Simulation summary

formula & space group & case & functional & remark & result & observed \\
\hline
palladium gold antimonide (PdAu$_{2}$Sb$_{6}$) & P$\bar{3}$1m & 197Au Mössbauer spectrum & r2SCAN+rVV10 & - & quadrupole splitting (Au) -0.27 mm/s; field gradient Vzz (Au) -2.56 ×10²¹ V/m²; field gradient's asymmetry (Au) 0.00 & - \\
copper phosphide (CuP$_{2}$) & P2$_{1}$/c & on the r2SCAN structure & G0W0@PBE & - & theoretical band gap 1.37 eV & band gap = 1.55 eV (optical absorption edge at room temperature) \\
Nb3Au2 & I4/mmm & - & DFT-r2SCAN & - & field gradient Vzz (Au) -20.1 ×10²¹ V/m²; field gradient's asymmetry (Au) 0.00; quadrupole coupling size (Au) 266 MHz; highest NQR line (Au) 133 MHz & - \\
rhombohedral LaAlO3 & R-3c & Mg on Al's site next to a vacancy of O & DFT-HSE06 & a level of Mg_Al–v_O may be missing; shallow levels aren't counted & highest stable charge 2 e; lowest stable charge -1 e & - \\
Ti2FeNiSb2 & R3m & electrons & HSE06 + spin-orbit coupling & - & Seebeck coefficient at 900 K (doping 1e+18 per cm³) -809 μV/K; Seebeck coefficient at 900 K (doping 1e+19 per cm³) -647 μV/K; Seebeck coefficient at 900 K (doping 1e+20 per cm³) -449 μV/K; Seebeck coefficient at 900 K (doping 1e+21 per cm³) -250 μV/K & - \\
barium nickel nitride (BaNiN$_{3}$) & C2/m & electron carriers & HSE06 + spin-orbit coupling & - & highest power factor over relaxation time (300 K) 8.4 ×10¹⁰ W/(m K² s); highest power factor over relaxation time (600 K) 15 ×10¹⁰ W/(m K² s); highest power factor over relaxation time (900 K) 19 ×10¹⁰ W/(m K² s) & - \\
h-YInO$_{3}$ & - & Mg dopant on an In site, in the growth that favours it most & r2SCAN with HSE06 band edges & - & formation energy with Fermi level at valence band top (charge +1) 0.83 eV; formation energy with Fermi level at valence band top (charge 0) 1.48 eV & - \\
silver rhodium vanadium selenide (Ag$_{2}$RhV$_{2}$Se$_{6}$) & P$\bar{1}$ & - & DFT-HSE06 & - & theoretical band gap 0.75 eV & - \\
monoclinic ZrO2 & P21/c & interstitial W, in the growth that favours it most & r2SCAN with HSE06 band edges & further charges may be stable & formation energy with Fermi level in mid gap 3.63 eV & - \\
barium indium nitride (Ba$_{6}$InN) & C2/m & - & r2SCAN+rVV10 & - & quadrupole coupling size (N) 0.420 MHz; highest NQR line (N) 0.332 MHz & - \\
6H perovskite NaBa$_{3}$Os$_{2}$O$_{9}$ & - & - & DFT-r2SCAN & - & field gradient Vzz (Os) -5.38 ×10²¹ V/m²; field gradient's asymmetry (Os) 0.00 & - \\
Sr$_{2}$MgSbAs & Cmc2$_{1}$ & - & HSE06 + spin-orbit coupling & - & undoped conductivity over relaxation time (a, 600 K) 2.1e-05 ×10¹⁸ per Ω m s; undoped conductivity over relaxation time (b, 600 K) 3.2e-06 ×10¹⁸ per Ω m s; undoped conductivity over relaxation time (c, 600 K) 5.7e-06 ×10¹⁸ per Ω m s & - \\
CuGaSeS & Cc & - & GW (G0W0@r2SCAN) & - & theoretical least direct gap 1.74 eV; theoretical band gap with spin-orbit coupling 1.74 eV; theoretical least direct gap with spin-orbit coupling 1.74 eV & CuGaSeS (I-42d): optical gap = 1.92 eV (absorption), optical gap = 1.92 eV (temperature not clearly stated, probably 77 K, absorption) \\
potassium sodium gold phosphide (K$_{4}$NaAuP$_{2}$) & P6$_{3}$/mmc & - & r2SCAN+rVV10 & - & quadrupole coupling size (Au) 805 MHz; highest NQR line (Au) 402 MHz & - \\
Sr2La3Ti2O10 & Pm & - & r2SCAN+U & - & formation energy -3.51 eV/atom & - \\
InS & P-6m2 & - & HSE06 + spin-orbit coupling & - & undoped Seebeck coefficient (c, 900 K) 33 μV/K & - \\
ScCoGe & P4/nmm & - & r2SCAN + spin-orbit coupling & - & orbital moments (spins along c, Co) 0.056 μB; orbital moments (spins along a, Co) 0.048 μB & - \\
SrY$_{3}$ intermetallic & P$\bar{6}$m2 & - & DFT-r2SCAN & - & mean Bader charge (Sr) 0.80 e & - \\
diamond cubic Si & Fd$\bar{3}$m & Al interstitial & DFT-HSE06 & further charges may be stable & zero phonon line (electron capture at charge +2) 0.94 eV; relaxation energy (electron capture at charge +2) 0.03 eV; emission peak if radiative (electron capture at charge +2) 0.91 eV; emission width at 300 K (electron capture at charge +2) 0.09 eV & - \\
Al(111) coating on matlockite-structured LaOCl(001) & - & - & r2SCAN+rVV10 & - & spacing 3.29 Å & - \\
cobalt rhodium tantalum oxide (CoRhTaO$_{6}$) & P4$_{2}$nm & - & r2SCAN+U & - & plasma frequency 0.25 eV; rms Fermi velocity 0.86 ×10⁵ m/s; resistivity times mean free path 753 ×10⁻¹⁶ Ω m²; lowest plasma frequency 0.19 eV; highest plasma frequency 0.27 eV; resistivity times mean free path along best axis 659 ×10⁻¹⁶ Ω m² & - \\
WMnIr$_{2}$ intermetallic & P4/mmm & 193Ir Mössbauer spectrum & DFT-r2SCAN & - & quadrupole splitting (Ir) -1.08 mm/s; field gradient Vzz (Ir) -6.49 ×10²¹ V/m²; field gradient's asymmetry (Ir) 0.69 & - \\
cubic HfO$_{2}$(111) on top of cubic InSb(111)A & - & - & r2SCAN+rVV10 & - & interface dipole -0.48 eV & - \\
LaAuAl$_{4}$ intermetallic & Cmcm & - & DFT-r2SCAN & - & quadrupole coupling size (Au) 38.4 MHz; highest NQR line (Au) 19.4 MHz & - \\
CaB4S7 & Pmn21 & interstitial B, in the growth that favours it most & r2SCAN with HSE06 band edges & further charges may be stable & formation energy with Fermi level at valence band top (charge +3) -1.31 eV; formation energy with Fermi level at valence band top (charge +2) -0.54 eV; formation energy with Fermi level at valence band top (charge +1) 1.28 eV; formation energy with Fermi level at valence band top (charge 0) 3.70 eV; formation energy with Fermi level at valence band top (charge -1) 5.55 eV; formation energy with Fermi level at valence band top (charge -2) 9.10 eV & - \\
Hf5Ir2In4 & Pbam & - & DFT-r2SCAN & - & field gradient Vzz (Ir) 26.2 ×10²¹ V/m²; field gradient's asymmetry (Ir) 0.31; quadrupole coupling size (Ir) 517 MHz; highest NQR line (Ir) 263 MHz & - \\
scheelite-type CaSeO$_{4}$ & - & Co dopant on a Ca site & r2SCAN with HSE06 band edges & further charges may be stable & transition level above valence band (+3/+1) 0.23 eV & - \\
TbAuAl intermetallic & Pnma & - & DFT-r2SCAN & - & field gradient Vzz (Au) 10.3 ×10²¹ V/m²; field gradient's asymmetry (Au) 0.84; quadrupole coupling size (Au) 136 MHz; highest NQR line (Au) 75.5 MHz & - \\
LaAu$_{2}$Zn$_{5}$ intermetallic & Immm & - & DFT-r2SCAN & - & quadrupole coupling size (Au) 170 MHz; highest NQR line (Au) 86.1 MHz & - \\
rubidium rhodium oxide (Rb$_{3}$Rh$_{2}$O$_{4}$) & Cmcm & - & r2SCAN shifted to the HSE06 gap & - & refractive index at 589 nm 2.08 & - \\
Mn$_{2}$CuAl$_{3}$ intermetallic & P4/mmm & - & r2SCAN + spin-orbit coupling & - & orbital moments (spins along c, Mn) 0.017 μB; orbital moments (spins along a, Mn) 0.013 μB & - \\
mercury zinc sulfide (Hg$_{3}$ZnS$_{4}$) & P$\bar{4}$3m & Hg self-interstitial, in the growth that favours it most & r2SCAN+rVV10 with HSE06 band edges & further charges may be stable & formation energy with Fermi level at valence band top (charge +2) -0.49 eV; formation energy with Fermi level at valence band top (charge +1) 0.54 eV; formation energy with Fermi level at valence band top (charge 0) 1.58 eV & - \\